First-principles data

When MgAlAsO (Pca21, no. 29) is calculated with LDA, the volume is 16.1 Å³/atom.

When BaHfBi2O8 (C2/m, no. 12) is calculated with MACE-MPA-0 (machine-learned potential), the volume is 16.6 Å³/atom.

When Ca2Zn4B4ON (Cmmm) is calculated with r²SCAN, the volume is 12.1 Å³/atom.

We ran SevenNet-0 (machine-learned potential) on BaTiAs2O8 (P-3, no. 147) and found that its volume is 15.2 Å³/atom.

We ran PBEsol on SrPbS2 (R-3m, no. 166) and found that its volume is 26.3 Å³/atom.

When macedonite (PbTiO3) is calculated with MS-B86bl (remark: doubtful: it relaxed to a cell whose proportions differ from the given one's by over 8%), the volume is 13.9 Å³/atom. As measured, PbTiO3 (P4mm) has a volume of 12.63 Å³/atom (diffraction).

When tetragonal AgGaS2 is calculated with HSE06, the volume is 21.8 Å³/atom. When it is measured, the volume is 21.15 Å³/atom (diffraction).

We ran PET-MAD-S 1.6 (machine-learned potential) on RhAsSe (P213, no. 198) and found that its volume is 17.7 Å³/atom.

We ran PBEsol on Mg2LaAs2 (P-3m1, no. 164) and found that its volume is 23.6 Å³/atom.

We ran HSE06 on ordered Na0.5Li0.5CuBr2 (I222, no. 23) and found that its volume is 28.6 Å³/atom.

When Y8Si5C (I-4, no. 82) (+2.4% isotropic strain within the (001) plane) is calculated with HSEsol, the volume is 23.5 Å³/atom.

When Sr2O5I (C2) is calculated with SevenNet-0 (machine-learned potential), the volume is 18.8 Å³/atom.